When triclinic AlCrN₄O₂P₂ (#2) is calculated with HSE06, the calculated Eg^dir is 3.79 eV. As measured, ScBr3 (R-3) has an optical gap of 3.5 eV (p to d band edge, approximate, optical absorption). When ScBr3 (R-3c) is calculated with HSE06, the calculated Eg^dir is 3.67 eV. We ran HSEsol on LiDy2NbO6 (R3) (remark: 4f levels left out) and found that its calculated Eg^dir is 5.70 eV and its bandgap calculated with spin–orbit coupling (SOC) is 5.55 eV. We ran HSE06 on orthorhombic CaMnS₄Si (#63) and found that its calculated Eg^dir is 2.86 eV. In the lab, RuSi (P213) shows a band gap of 0.31 eV (activated resistivity) and a band gap of 0.26 eV (electrical transport). In the lab, RuSi (cubic) shows a density of 8.246 g/cm³. When RuSi (F-43m) is calculated with HSE06+D3, the calculated Eg^dir is 0.63 eV, the bandgap calculated with spin–orbit coupling (SOC) is 0.49 eV, the density ρ is 6.19 g cm⁻³ and the energy relative to the most stable decomposition products is 1146 meV/atom. We ran HSE06 on Zn2Pt2SnO8 (Cmc21) and found that its calculated Eg^dir is 3.07 eV. We ran HSE06 on CuAlAs4 (Pc) and found that its calculated Eg^dir is 1.48 eV, its bandgap calculated with spin–orbit coupling (SOC) is 1.12 eV, its density ρ is 4.73 g cm⁻³ and its energy relative to the most stable decomposition products is 33 meV/atom. We ran optB88-vdW on rhombohedral AsB₃Se₂ (#160) and found that its calculated Eg^dir is 1.86 eV. When rhombohedral Cd₃Cu₉GeS₁₃Sb₃ (#146) is calculated with HSE06, the calculated Eg^dir is 2.18 eV, the density ρ is 4.92 g cm⁻³ and the energy relative to the most stable decomposition products is 19 meV/atom. When LuBiTe3 (Fddd) is calculated with r²SCAN, the calculated Eg^dir is 0.80 eV. Experimentally, GeMg2O4 (spinel, Fd-3m) has an optical gap of 5.1 eV (film, spectroscopic ellipsometry). When cubic GeMg₂O₄ (#227) is calculated with HSE06, the calculated Eg^dir is 5.22 eV. When rhombohedral Au₃Cu₃Ta₂Te₈ (#160) is calculated with HSE06, the calculated Eg^dir is 1.95 eV, the density ρ is 7.63 g cm⁻³ and the energy relative to the most stable decomposition products is 4 meV/atom. Experimentally, Gd2O12W3 (C2/c) has a density of 7470 kg/m³, or 7.47 g/cm³. We ran HSE06 on cubic Gd₂O₁₂W₃ (#230) and found that its calculated Eg^dir is 6.24 eV, its density ρ is 5.12 g cm⁻³ and its energy relative to the most stable decomposition products is 21 meV/atom. When rhombohedral CuFeLa₂O₆ (#148) is calculated with HSE06, the calculated Eg^dir is 1.92 eV, the density ρ is 7.00 g cm⁻³ and the energy relative to the most stable decomposition products is 27 meV/atom. We ran HSE06 on monoclinic CaFLaO₄ (#8) and found that its calculated Eg^dir is 5.60 eV. When orthorhombic Ge₃N₄ (#31) is calculated with HSE06, the calculated Eg^dir is 3.17 eV. When tetragonal Al₂CaO₄ (#82) is calculated with r²SCAN, the calculated Eg^dir is 5.37 eV. When tetragonal AsGaO₄ (#109) is calculated with r²SCAN, the calculated Eg^dir is 1.17 eV. We ran HSE06 on orthorhombic NaNb₅O₁₀Sr₂ (#26) and found that its calculated Eg^dir is 2.28 eV. We ran HSE06 on Mg2CdSb2 (P42/nmc) and found that its calculated Eg^dir is 1.36 eV. We ran HSE06 on ZnSiSbAs (Cc) and found that its calculated Eg^dir is 1.54 eV, its bandgap calculated with spin–orbit coupling (SOC) is 1.34 eV, its density ρ is 4.92 g cm⁻³ and its energy relative to the most stable decomposition products is 42 meV/atom. We ran HSE06 on Zr3TiNb4O12N4 (P1) and found that its calculated Eg^dir is 3.03 eV, its bandgap calculated with spin–orbit coupling (SOC) is 2.90 eV, its density ρ is 5.98 g cm⁻³ and its energy relative to the most stable decomposition products is 41 meV/atom. When orthorhombic Al₂F₇Ga (#26) is calculated with HSE06, the calculated Eg^dir is 1.66 eV. When cubic Os₂SnZr (#225) is calculated with HSE06, the calculated Eg^dir is 1.20 eV.